{"compound": "TaNbN2", "space_group": "P-3m1, no. 164", "method": "GGA-PBEsol", "V/N [Å3/atom]": 10}
{"compound": "OsAsP", "space_group": "P2_12_12, no. 18", "system": "2/2 superlattice", "method": "GGA-PBEsol", "V/N [Å3/atom]": 16}
{"compound": "HfZrV2Si2Ge2", "space_group": "Pmm2, no. 25", "system": "1/1 superlattice", "method": "DFT-LDA", "V/N [Å3/atom]": 16}
{"compound": "diamond-cubic Ge", "space_group": "Fd-3m", "method": "Tersoff (force field)", "V/N [Å3/atom]": 23, "lab value": "volume = 22.64 Å³/atom (298 K, diffraction)"}
{"compound": "Ga2AsP", "space_group": "P-4m2, no. 115", "system": "4/4 superlattice", "method": "GFN1-xTB (tight binding)", "V/N [Å3/atom]": 23}
{"compound": "BiSb", "space_group": "P21/m", "system": "4 + 4 superlattice", "method": "r²SCAN", "V/N [Å3/atom]": 34}
{"compound": "Mg3In3SiGe", "space_group": "Pm, no. 6", "system": "1/1 superlattice", "method": "RPBE", "V/N [Å3/atom]": 25}
{"compound": "fcc Ir", "space_group": "Fm-3m", "method": "PET-OMat-S (machine-learned potential)", "V/N [Å3/atom]": 15, "lab value": "volume = 14.15 Å³/atom (diffraction)"}